First-principles data

[r2SCAN meta-GGA] tetragonal As1 Ba1 Br1 Mg1 (space group P4/nmm, No. 129): mean atomic volume = 30 Å³ per atom
[DFT (PBEsol)] tetragonal Ge1 Pd2 (space group I4/mmm, No. 139): DOS within ~0.2 eV of E_F = 0.305 states/eV per atom, mean Fermi speed = 8.932 10⁵ m/s, ħω_p (directional average) = 6.656 eV, unscreened plasma energy in the basal plane = 5.576 eV, ħω_p,c = 8.410 eV, ρ × λ (directional average) = 11.10 10⁻¹⁶ Ω m²
[GAM] PbHg7SSe7 (space group P3m1): mean atomic volume = 33 Å³ per atom
[r2SCAN meta-GGA] tetragonal ordered Sn0.75Ge0.25O2 (space group P-4m2, No. 115), +1% biaxial strain in the (110) plane: a-axis length = 3.930 Å, c-axis lattice parameter = 10.05 Å, density = 5.960 g/cm3, average nearest-neighbour interatomic distance = 1.983 Å, minimum first-shell distance around Sn = 2.035 Å, largest Sn–ligand distance in the first coordination shell = 2.110 Å
[HSE06 hybrid DFT] quaternary Heusler MnCoNiSn (space group F-43m, No. 216): DOS within ~0.2 eV of E_F = 0.161 states/eV per atom, near-E_F spin polarization = 49.11 %, maximum site-projected spin moment = 4.121 Bohr magnetons
[PET-OMat-S (machine-learned potential)] cubic Ag1 Pt3 Sb4 Yb4 (space group P-43m, No. 215): mean atomic volume = 24 Å³ per atom
[DFT-LDA] rhombohedral ordered Ga0.8Al0.2Sb0.2As0.8 (space group R3m, No. 160): mean atomic volume = 23 Å³ per atom
[r2SCAN meta-GGA] rhombohedral YAl3 (yttrium trialuminide) (space group R-3m, No. 166): a-axis length = 6.001 Å, c-axis lattice parameter = 7.339 Å, density = 3.697 g/cm3, average nearest-neighbour interatomic distance = 2.998 Å, mean separation ⟨d⟩ between yttrium and its 12 closest neighbors = 2.999 Å [observed: YAl3 (hexagonal, high-temperature): density 3.6 g/cm³]
[r2SCAN meta-GGA] cubic Co1 Cu4 Sn1 (space group F-43m, No. 216) (remark: not the ground state; without LO-TO splitting): top zone-centre optical mode = 344 cm⁻¹
[vdW-DF3-opt1] tetragonal ordered Hf0.5Zr0.5RuSb (space group P-4m2, No. 115): E_form = -0.5 eV atom⁻¹
[r2SCAN+D3(BJ)] Zr3TiC (space group Pm-3m): E_form = -0.3 eV atom⁻¹
[HSE06 hybrid DFT] Sc4Ga3N7 (space group R-3m) (remark: doubtful: it includes the strain energy of another functional's geometry): E_form = -1.2 eV atom⁻¹
[DFT (PBEsol)] triclinic ordered LiIn0.5Al0.5Se1.5S0.5 (space group P1, No. 1): B_0 = 38 GPa
[HSE03+SOC] orthorhombic Ag1 Au6 Li1 (space group Cmmm, No. 65), +1.5% uniaxial strain along [010]: computed energy band gap = 0.0 eV
[r2SCAN meta-GGA] trigonal Ga1 H1 Rb1 Sb1 (space group P3m1, No. 156): density = 4.369 g/cm3, average nearest-neighbour interatomic distance = 2.169 Å, a-axis length = 4.397 Å, c-axis lattice parameter = 6.309 Å, average of the 3 shortest interatomic distances from the Rb site = 2.727 Å
[WC] rhombohedral CaHfO3 (calcium hafnium oxide) (space group R-3, No. 148): computed energy band gap = 5.0 eV
[SevenNet-l3i5 (machine-learned potential)] YCuSnSe2S (space group Cc): mean atomic volume = 24 Å³ per atom
[DFT (PBEsol)] AgAl3Sb2Te2 (space group P-4m2) (remark: without LO-TO splitting): top zone-centre optical mode = 339 cm⁻¹
[HSE06 hybrid DFT] orthorhombic Bi1 Li1 Rb2 (space group Cmcm, No. 63): computed energy band gap = 0.8 eV
[DFT (PBEsol)] tetragonal Ge1 Si2 (space group I41/amd, No. 141) (remark: doubtful: two programs disagree under PBEsol): c-axis component of the lattice thermal conductivity tensor at 300 K = 44.00 W/(m·K)
[DFT-LDA] hexagonal Zn1 Zr5 (space group P-62m, No. 189), +1.5% shear strain between [1-100] and [11-20]: DOS within ~0.2 eV of E_F = 1.018 states/eV per atom
[r2SCAN+rVV10] orthorhombic Ge1 Ir1 Mn1 Mo1 (space group Imm2, No. 44) (remark: doubtful): net magnetic moment μ = 0.5 Bohr magnetons per atom
[HSE06 hybrid DFT] tetragonal Al3 La1 Sc2 (space group P4/mmm, No. 123): frequency of the lowest Γ-point optical mode (negative values denote imaginary frequencies) = 98.60 cm⁻¹
[r2SCAN meta-GGA] orthorhombic P1 Rb1 Se3 (space group Immm, No. 71): Voigt–Reuss–Hill shear modulus = 5.02 GPa, E_Hill = 13.03 GPa, Poisson's ratio from the Hill-averaged bulk and shear moduli = 0.298, longitudinal wave velocity of the polycrystalline aggregate = 2.175 km/s, polycrystalline transverse sound velocity = 1.165 km/s
[HSE06 hybrid DFT] rhombohedral Li1 N1 Te1 Th1 (space group R-3m, No. 166): computed energy band gap = 1.8 eV
[PET-OMAD-S (machine-learned potential)] rhombohedral MgS (magnesium monosulfide) (space group R3m, No. 160): mean atomic volume = 23 Å³ per atom [observed: MgS (Fm-3m): volume 17.61 Å³/atom (diffraction)]
[DFT (PBEsol)] CsFeF6 (space group R-3m): elastic stiffness constant C44 = 2.79 GPa, Poisson's ratio from the Hill-averaged bulk and shear moduli = 0.325, longitudinal wave velocity of the polycrystalline aggregate = 2.360 km/s, polycrystalline transverse sound velocity = 1.203 km/s, Debye characteristic temperature from elastic data = 155.0 K
[DSH+SOC] Ag5BrI4 (space group I4/mmm), +1% biaxial strain in the (110) plane: computed energy band gap = 2.3 eV
[r2SCAN meta-GGA] zinc-blende Si0.5Ge0.5, +0.75% uniaxial strain along [110]: frequency of the lowest Γ-point optical mode (negative values denote imaginary frequencies) = 412.2 cm⁻¹, mean κ_lat (T = 300 K) = 127.3 W/(m·K), mean phonon thermal conductivity κ_ph at 300 K, excluding phonon-isotope scattering = 192.7 W/(m·K)
[HSE12s] monoclinic Cu5 W1 (space group C2/m, No. 12): computed energy band gap = 0.0 eV
[optB88-vdW] trigonal ordered FrMg0.5Zn0.5I3 (space group P-3m1, No. 164): E_form = -1.4 eV atom⁻¹
[MACE-MPA-0 (machine-learned potential)] tetragonal Ba1 La1 O6 Ti2 (space group P4/mmm, No. 123): Voigt–Reuss–Hill shear modulus = 89.32 GPa, E_Hill = 229.4 GPa, elastic stiffness constant C11 = 291.8 GPa, elastic stiffness constant C12 = 122.7 GPa, elastic stiffness constant C13 = 115.0 GPa, elastic stiffness constant C33 = 304.5 GPa